Computed values

HSEsol gives a TiV₃C₂P₂(112̄0) slab (P3m1) (slab thickness = 4.6 Å) (remark: doubtful: it includes the strain energy of another functional's geometry) a surface energy of 2.91 J/m². r²SCAN+rVV10 predicts that v_Ti⁰ (site 1 of 2) in Zr₂Ti₂CrN₅ (I4mm) (50-atom simulation cell) (remark: not the ground state; doubtful) has a net spin moment of the cell of 12.99 μB. GGA-PBEsol gives a CaLaSi₂(001) slab (Cmcm) (slab thickness = 16.4 Å) a work function of 3.80 eV. r2SCAN meta-GGA gives a ZrNbO₄(001) slab (C2/m) (slab thickness = 19.2 Å) a mean distance to the nearest neighbour of 1.954 Å, a distance between the film's outermost nuclei of 17.48 Å and a shortest distance between two atoms of 1.807 Å. r²SCAN0 predicts that P substituting for O (site 3 of 5) in B-type Sc2O3 (C2/m) (1 in 27) (remark: doubtful) has a calculated widest gap near the Fermi level of 2.467 eV. Measurements on undoped Sc2O3 (Ia-3) find a band gap of 6.3 eV. WC gives ordered CuAlS₀.₅Se₁.₅ (C2) (remark: doubtful: it includes the strain energy of another functional's geometry) a formation energy of -0.66 eV per atom. r2SCAN meta-GGA predicts that Ca_Pd in CdI2-type palladium ditelluride (1 of 9 replaced) has a density of states within about 0.4 eV of the Fermi level of 0.492 states/eV per atom. rev-vdW-DF2 gives a sheet of GaSe (C2/m) (1 layer) a calculated smallest direct gap of 1.905 eV. In experiments on bulk GaSe (ε, P-6m2), the smallest direct gap is 2.13 eV (single crystal, 4.2 K, magneto-optical absorption). GGA-PBEsol gives a vanadium substitutional on molybdenum in molybdenum oxytetrachloride (I4) (1 of 4 replaced) a net spin moment of the cell of 1 μB and a largest spin moment on one atom of 0.484 μB. MACE-MPA-0 (machine-learned potential) gives v_P⁰ in SrPd₂GeP (I4mm) (supercell size: 25 atoms, reference: pure elements) a formation energy of 1.59 eV. PET-OMat-S (machine-learned potential) predicts that Pb_Sr in ordered Ba₀.₅Sr₀.₅AgTeF (P4mm) (1 of 4 replaced) has a substitution energy of 3.60 eV. HSE06 hybrid DFT gives a CoPt₄(110) slab (I4/m) (slab thickness = 8.6 Å) a magnetic moment of 0.82 μB per atom.